Computed values

We ran SevenNet-l3i5 (machine-learned potential) on GdCo3B2 (space group P6/mmm, no. 191) (uniaxially strained by +1.5% along [0001]) and found that its average volume per atom is 11 A^3/atom. In the lab, unstrained GdCo3B2 (P6/mmm) shows a volume of 11.29 Å³/atom (diffraction).
We ran PBE on InGaO3 (space group R-3, no. 148) (uniaxially strained by -3% along [11-20]) and found that its average volume per atom is 12 A^3/atom. Experiment gives unstrained InGaO3 (P63/mmc) a volume of 11.42 Å³/atom (diffraction).
When Ge2ZrTiO6 (space group R3m, no. 160) (uniaxially strained by -1.2% along [0001]) is calculated with PBE, the average volume per atom is 14 A^3/atom.
We ran PET-OMat-S (machine-learned potential) on Hf2MoMnAl2 (space group Amm2, no. 38) (+1% equibiaxial strain in (010)) and found that its average volume per atom is 17 A^3/atom.
We ran PBEsol on In2GaAlS6 (space group P-6m2, no. 187) (under an applied pressure of 1 GPa) and found that its average volume per atom is 20 A^3/atom.
When CdMgSe2 (space group Cm) is calculated with MACE-MPA-0 (machine-learned potential), the average volume per atom is 29 A^3/atom.
We ran PBE on B2 AgZn and found that its average volume per atom is 16 A^3/atom. As measured, AgZn (Pm-3m) has a volume of 15.72 Å³/atom (diffraction).
We ran LDA on wurtzite CdSe (space group P63mc) (+1.5% uniaxial strain along [11-20]) and found that its average volume per atom is 27 A^3/atom. Measurements on unstrained CdSe (P63mc) find a volume of 28.05 Å³/atom (diffraction).
We ran PET-OMAD-S (machine-learned potential) on Cr4ZnSiC2 (space group P-6m2, no. 187) and found that its average volume per atom is 10 A^3/atom.
When MnFe2Ni9 (space group P-3m1, no. 164) is calculated with SevenNet-0 (machine-learned potential), the average volume per atom is 11 A^3/atom.
We ran MACE-MPA-0+D3(BJ) (machine-learned potential) on Al4PAs3 (space group Cm, no. 8) (-1.5% equibiaxial strain in (001)) and found that its average volume per atom is 22 A^3/atom.
When HfTiN2 (space group P-6m2) is calculated with MACE-MPA-0 (machine-learned potential), the average volume per atom is 11 A^3/atom.
When CuFe (space group P-6m2, no. 187) (-1% equibiaxial strain in (10-10)) is calculated with r2SCAN, the average volume per atom is 12 A^3/atom.
When HfTaV4N6 (space group P3m1) (-1.6% biaxial strain in the (10-10) plane) is calculated with LDA, the average volume per atom is 9 A^3/atom.
When beta-Pd3Mg is calculated with PBE, the average volume per atom is 16 A^3/atom.
When LiInOTe (space group Pmm2, no. 25) (-2.25% equibiaxial strain in (001)) is calculated with PBEsol, the average volume per atom is 21 A^3/atom.